First-principles data

* corundum-type indium oxide, +0.5% equibiaxial strain in (10-10): GGA-PBE lattice constant c 14.84 Å, density 6.907 g/cm³, mean distance to the nearest neighbour 2.160 Å, shortest distance from In to its first shell of neighbours 2.160 Å, longest distance from In to its first shell of neighbours 2.298 Å, strain normal to the (10-10) plane -0.451 % [expt.: unstrained In2O3 (corundum type, R-3c): a = 5.49, c = 14.52 Å; unstrained In2O3 (hexagonal, R-3c): density 7.311 g/cm³]
* yttrium oxide [R-3c], using the In2O3 cell parameters: HSE theoretical smallest direct gap 6.758 eV [expt.: unstrained Y2O3 (Ia-3): band gap 5.5 eV]
* Sn2BiTaO6 (tin bismuth tantalum oxide) [Pmm2]: r2SCAN+rVV10 mean electron effective mass 0.66 electron masses
* Li2PdO2 [C2]: MACE-MPA-0 (machine-learned potential) volume 11.0 Å³ per atom [expt.: Li2PdO2 (Immm): volume 10.41 Å³/atom (diffraction)]
* NbMoSe3Te [P3m1]: PBE+D3(BJ) volume 21.5 Å³ per atom
* Ga5AlP4As2 [P3m1], +1.6% uniaxial strain along [11-20]: WC hole mass (harmonic mean over directions) 0.159 m_e
* indium monosulfide, nanosheet, using the InSe cell parameters: PW91 theoretical band gap 0.99 eV
* Cu3TaAs2I2 [Cmm2], +1.5% biaxial strain in the (010) plane: HSE theoretical smallest direct gap 1.595 eV
* Hf4CN3 [I4/mmm]: GGA-PBEsol volume 11.5 Å³ per atom
* β1-divanadium hydride, (001) in-plane biaxial strain of +3%, no out-of-plane cell relaxation: PET-OMAD-S (machine-learned potential) energy relative to the unstrained cell 19.86 meV/atom, mean in-plane stress, positive in tension 10.88 GPa
* TiNbRu2 intermetallic [P4/mmm], (001) in-plane biaxial strain of +2%, no out-of-plane cell relaxation: WC density of states within about 0.2 eV of the Fermi level 0.957 states/eV per atom, mean Fermi velocity 3.272 10⁵ m/s
* TiO2 [P42/nmc], at 16 GPa: GGA-PBE theoretical smallest direct gap 2.425 eV [expt.: TiO2 (anatase, I41/amd) at ambient pressure: smallest direct gap 3.98 eV (experiment quoted from earlier work)]
* TiVO4 (titanium vanadium oxide) [Pc], +1.5% [001] uniaxial strain: r²SCAN density of states within about 0.4 eV of the Fermi level 0.259 states/eV per atom, spin polarisation near the Fermi level 99.68 %, largest spin moment on one atom 1.040 μB
* Ni4GeSi3 [R3]: PET-OMat-S (machine-learned potential) formation energy -0.32 eV per atom
* LuSc5Ta2O14 (lutetium scandium tantalum oxide) [C2], +2.4% equibiaxial strain in (001): PET-MAD-S 1.6+D3(BJ) (machine-learned potential) volume 11.9 Å³ per atom
* HfVO4 (hafnium vanadium oxide) [Pmc2_1], -0.5% [001] uniaxial strain: LDA theoretical band gap 0.00 eV